First-principles data

At the GGA-PBE level, Pd3Au3Sn2 (Pmm2) (at 12 GPa) shows a density of states within about 0.2 eV of the Fermi level of 0.367 states/eV per atom.
At the GGA-PBEsol level, Al4 P1 Sb3 (#25) shows a density of 3.902 g/cm³, a mean distance to the nearest neighbour of 2.526 Å, a lattice constant a of 4.234 Å, a lattice constant b of 8.485 Å, a lattice constant c of 5.973 Å and a mean distance from the Al site to its 4 nearest neighbours of 2.597 Å.
According to PBE+D3(BJ), As3 B1 Ga1 In1 (#186) has a density of states within about 0.4 eV of the Fermi level of 0.401 states/eV per atom.
According to r²SCAN, Ba1 Co1 F4 (#36) (biaxially strained by +1% in the (001) plane) has a lattice constant a of 4.228 Å, a lattice constant b of 14.58 Å, a lattice constant c of 5.818 Å, a density of 5.042 g/cm³, a mean distance to the nearest neighbour of 2.119 Å and a shortest distance from Ba to its first shell of neighbours of 2.628 Å. In experiments on Ba1 Co1 F4 (Cmc21), a = 4.217, b = 14.657, c = 5.866 Å (296 K, diffraction, on the paper's own axes). In experiments on unstrained Ba1 Co1 F4 (Cmc21), the density is 4.98 g/cm³ (single crystal).
According to MACE-MPA-0 (machine-learned potential), In3Cu5O4 (C2/m) (at 20 GPa) has a volume of 12.4 Å³ per atom.
According to GGA-PBE, CdI2-type PdTe₂ (remark: doubtful) has a mean Fermi velocity of 5.963 10⁵ m/s.
According to GGA-PBEsol, TaVS5 (Pm) (at 3 GPa) has a longest distance from S to its first shell of neighbours of 2.371 Å and a change in volume of -5.657 %.
At the LDA level, Ni1 Pd1 Sn2 (#31) (in the PdNiGe₂ lattice) shows a mean distance to the nearest neighbour of 2.414 Å and a mean distance from the Sn site to its 8 nearest neighbours of 2.579 Å.
At the GGA-PBE level, Sc2InGaO6 (P-6m2) shows a mean electron effective mass of 0.39 electron masses.
According to PBE+U, Cu1 Mn1 Ni1 O4 (#63) has a net magnetic moment of 0.57 μB per atom.
At the GGA-PBE level, C1 Na2 O3 (#194) shows a mean electron effective mass of 0.61 electron masses.
According to LAK, Cd1 Cr1 S1 Te1 (#156) has a density of states within about 0.2 eV of the Fermi level of 0.378 states/eV per atom, a mean Fermi velocity of 3.652 10⁵ m/s, a spin polarisation near the Fermi level of 38.93 % and a largest spin moment on one atom of 3.541 μB.
According to TPSS, cubic perovskite SrTiO₃ has a computed band gap of 2.03 eV. Experimentally, SrTiO3 (Pm-3m) has a band gap of 3.2 eV (bulk).
According to GGA-PBEsol, AuCu3-type YTl₃ has a volume of 25.7 Å³ per atom. When it is measured, the volume is 25.71 Å³/atom (diffraction).
According to PBE+D3(BJ), In3GaSe4 (Cm) (+1.2% uniaxial strain along [010]) has a lowest optical phonon at the zone centre (negative if imaginary) of 40.90 cm⁻¹.
According to GGA-PBEsol, a sheet of Ni1 O1 (in the SnO lattice) has a work function of 5.01 eV.
According to r2SCAN+D3(BJ), ScNbSe2Te2 (P-6m2) has a density of 5.895 g/cm³, a mean distance to the nearest neighbour of 2.741 Å, a lattice constant a of 3.795 Å, a lattice constant c of 12.45 Å and a mean distance from the Sc site to its 6 nearest neighbours of 2.665 Å.
At the GGA-PBE level, joegoldsteinite (MnCr₂S₄) (remark: not the ground state) shows a computed band gap of 0.37 eV.
According to HSE06@PBE, a sheet of Bi1 Sb3 Se4 Te2 has a computed band gap of 1.28 eV.
At the revTPSS level, Co1 Ni1 Pt1 Si6 (#107) (under 6 GPa) shows a computed band gap of 0.00 eV.
According to MACE-MPA-0 (machine-learned potential), Ga3 In1 N4 (#156) (under uniaxial strain of -0.8% in the [0001] direction) has a volume of 12.6 Å³ per atom.
At the GGA-PBEsol level, In2AlN2As (Pm) shows a density of states within about 0.4 eV of the Fermi level of 0.117 states/eV per atom.
At the rev-vdW-DF2 level, B1 N2 Sc1 (#187) shows a volume of 14.2 Å³ per atom.
At the GGA-PBE level, Br2 Cl1 Tl3 (#187) (biaxially strained by -1.2% in the (0001) plane) (remark: without LO-TO splitting) shows a highest zone-center phonon frequency of 135 cm⁻¹.